Simulation summary

1. scheelite-type TcRbO4: PBEsol crystal density 3.703 g/cm³, average distance from each atom to its closest neighbor 1.912 Å, a-axis length 5.821 Å, lattice parameter c 13.09 Å, mean Rb–neighbor distance (8 nearest neighbors) 2.941 Å; vs experiment: a = 5.762, c = 13.543 Å
2. ordered YSc0.5In0.5N2 [R3m, rhombohedral]: PBE crystal density 6.054 g/cm³, average distance from each atom to its closest neighbor 2.359 Å, mean In–neighbor distance (6 nearest neighbors) 2.382 Å
3. ordered LuSe0.5S0.5 [P4/mmm, tetragonal]: PBE crystal density 9.120 g/cm³, average distance from each atom to its closest neighbor 2.758 Å, mean S–neighbor distance (6 nearest neighbors) 2.758 Å, mean Se–neighbor distance (6 nearest neighbors) 2.758 Å
4. Al4ZrBaSiGe3 [Pm, monoclinic]: PBE crystal density 4.438 g/cm³, average distance from each atom to its closest neighbor 2.615 Å, a-axis length 7.005 Å, unit-cell edge length b 4.224 Å, lattice parameter c 7.365 Å, interaxial angle β in the conventional cell 90.51 °